First-principles data

Crystal & Space group & Case & experiment & Functional & Remark & Result \\
\hline
MnP-type PdSi (001) & Pnma & 12.2 Å thick film & - & DFT-LDA & doubtful: it includes the strain energy of another functional's geometry & specific surface energy 1.89 J/m² \\
GaBS₂ & P-6m2 & neutral Ga on the B site, 32-atom supercell & - & rev-vdW-DF2 & - & calculated maximum bandgap in the neighbourhood of the Fermi energy 1.249 eV; calculated energy of the lowest unoccupied state relative to the highest occupied state 1.249 eV \\
CdZnSeTe & R3m & Bi dopant on a Zn site, 1-in-7 replacement & - & DFT (PBE) & doubtful: it includes the strain energy of another functional's geometry & substitutional energy 1.48 eV \\
FeCl₂ & R-3m & 2D sheet, 4 monolayers & - & rev-vdW-DF2 & - & cleavage energy 0.24 J/m² \\
HfSn₃O₈ & C2/m & - & - & HSE06@PBE & - & calculated maximum bandgap in the neighbourhood of the Fermi energy 3.986 eV; calculated energy of the lowest unoccupied state relative to the highest occupied state 3.986 eV \\
Li4Zn4As3P & P-43m & - & - & DFT (PBE) & doubtful & εs 18.6 \\
Lu₄MgHgS₈ & F-43m & - & - & PBE+D3(BJ) & - & ΔHf -1.86 eV per atom \\
In2GaAl2As5 & R3m & - & - & DFT (PBEsol) & - & calculated Eg (direct) 0.204 eV \\
AlB₅N₆ & Cm & neutral N vacancy (site 1 of 6), 36 atoms per supercell, pure elements as reference & - & DFT (r2SCAN) & doubtful: it includes the strain energy of another functional's geometry & formation enthalpy 7.12 eV \\
Sr₂MgH₆ & P-3m1 & neutral Li at an interstitial site, 27 atoms per supercell, pure elements as reference & - & DFT (PBEsol) & - & formation enthalpy 0.72 eV \\
Al2PN & P-4m2 & - & - & DFT (PBE) & doubtful & electronic density of states near the Fermi level (within about 0.4 eV) 0.088 states/eV per atom \\
B2 CoAl & Pm-3m & neutral Co vacancy, 32-atom supercell & - & DFT (PBEsol) & - & mean outward NN displacement Δr around the defect -0.061 Å; maximum host-atom displacement 0.061 Å \\
AuCdSn2 & P-3m1 & - & - & DFT-LDA & doubtful: the k-mesh, or the interpolation on it, may be too coarse & electronic density of states near the Fermi level (within about 0.4 eV) 0.367 states/eV per atom \\
InGa₃Se₃S & P3m1 & Al dopant on an In site, 1-in-4 replacement & - & r2SCAN+D3(BJ) & doubtful: it includes the strain energy of another functional's geometry & substitutional energy -0.63 eV \\
BaCu2O2 & I41/amd & - & a = 5.722, c = 10.064 Å (diffraction) & DFT (r2SCAN) & - & mass per unit volume 5.970 g cm⁻³; nearest-neighbor distance averaged over all atoms 1.992 Å; a-axis length 5.726 Å; average nearest-neighbor distance around Ba (CN = 6) 2.786 Å \\
SnGeSi₄ (010) & Imm2 & hydrogen-terminated film, 4.0 Å thick & - & DFT (PBEsol) & - & VBM depth below vacuum 4.74 eV \\
FeCoNi & - & (100)-oriented film, approximately 12 Å in thickness, {0001}-oriented with respect to the parent hexagonal axes & - & DFT (r2SCAN) & - & electronic density of states near the Fermi level (within about 0.2 eV) 0.843 states/eV per atom; near-EF spin polarization -67.84 %; max. atomic spin moment ms 2.676 Bohr magnetons \\
Ga₂PAs (11-20) & R3m & 3.9 Å thick film & - & DFT (r2SCAN) & - & VBM depth below vacuum 5.59 eV \\
Pt3PdSi4 & Pm & - & - & DFT (PBE) & - & a-axis length 5.647 Å; lattice constant b 3.593 Å; c-axis lattice parameter 6.031 Å; β angle of the conventional unit cell 90.10 ° \\
AuO₂ & - & (001)-oriented film, thickness ≈ 7 Å, Sb substituted for the outermost Au & - & DFT (r2SCAN) & - & electronic density of states near the Fermi level (within about 0.2 eV) 0.235 states/eV per atom \\
AuCuHgI₄ & P222 & - & - & DFT (PBEsol) & doubtful: the gap is so narrow that the bands may be inverted & direction-averaged hole mass mh (harmonic mean) 0.321 m_e \\
CaMg₂ & - & (10-10)-oriented film, thickness ≈ 11 Å, Ba substituted for the outermost Ca & - & DFT (PBEsol) & - & electronic density of states near the Fermi level (within about 0.2 eV) 0.903 states/eV per atom \\
PdNi₅ & C2/m & - & - & PET-OMat-S (machine-learned potential) & - & volume per atom 11.6 Å³ per atom \\
HfZr & R-3m & (10-10) surface, 4.6 Å film & - & DFT (PBE) & - & nearest-neighbor distance averaged over all atoms 2.982 Å; geometric slab thickness excluding atomic radii 2.798 Å; minimum atomic pair distance r_min 2.942 Å \\
GeSc₂Te₄ (100) & I-4m2 & 8.7 Å thick film & - & hybrid DFT (HSE06) & - & EA 3.82 eV \\
GeSb2Se2Te2 & - & sheet & - & hybrid DFT (HSE06) & - & calculated maximum bandgap in the neighbourhood of the Fermi energy 0.709 eV; calculated energy of the lowest unoccupied state relative to the highest occupied state 0.709 eV \\
Ag (111) & - & 12.0 Å thick film & - & RPBE & - & electronic density of states near the Fermi level (within about 0.2 eV) 0.297 states/eV per atom \\
CaPbTe₂ & - & (11-20)-oriented film, parent-cubic {110} orientation, thickness of about 9 Å, with replacement of the outermost tellurium by sulfur & - & DFT-LDA & - & calculated VBM–CBM gap 1.45 eV \\
stranskiite (CuZn₂As₂O₈) & - & (001) face, 18.8 Å thick film & - & DFT (PBEsol) & - & specific surface energy 0.29 J/m² \\
BiTaN₂S & P-6m2 & Si dopant on a Bi site, 1-in-6 replacement & - & SevenNet-l3i5 (machine-learned potential) & - & substitutional energy -3.27 eV \\
LiInO2 & I41/amd & (100) surface, 4.3 Å film & - & PBE+rVV10L & doubtful: it includes the strain energy of another functional's geometry & specific surface energy 0.80 J/m² \\
Sn3SeTe2 & P-3m1 & (10-10) surface, 3.8 Å film & - & hybrid DFT (HSE06) & doubtful & work function 4.35 eV \\